Computed values

harmonic phonons (r2SCAN, with PBEsol+U's Born charges) run on AcFeO3 (Imma), element: O finished: lowest optical phonon at Γ (negative if imaginary) by r2SCAN = 47 cm⁻¹, highest phonon at Γ without the LO shift by r2SCAN = 662 cm⁻¹, lowest phonon among the waves that double the cell (negative if imaginary) by r2SCAN = 27 cm⁻¹, most imaginary phonon (negative, or 0 if there is none) by r2SCAN = 0 cm⁻¹, top of the phonon spectrum by r2SCAN = 662 cm⁻¹, mean phonon frequency by r2SCAN = 285 cm⁻¹
HSEsol run on InAs (indium(III) arsenide) finished: volume = 28 Å³/atom; vs measured: volume 27.79 Å³/atom (diffraction)
the Bethe-Salpeter equation (on r2SCAN's bands) run on Li2CdBr4 (Cmmm) finished: binding energy of the lowest singlet exciton by the Bethe-Salpeter equation = 0.607 eV, height of the first bright exciton above the lowest singlet = 371 meV, separation of the lowest singlet from the first that isn't dark = 371 meV, total oscillator strength of the first bright exciton = 0.73 per nm³, best-polarised oscillator strength of the first bright exciton = 2.2 per nm³, height of the lowest singlet exciton above the lowest triplet = 276.9 meV
r2SCAN, for one domain at 0 K run on 4H-aluminum nitride (P63mc) finished: size of the longitudinal piezoelectric coefficient d along c = 2.8 pC/N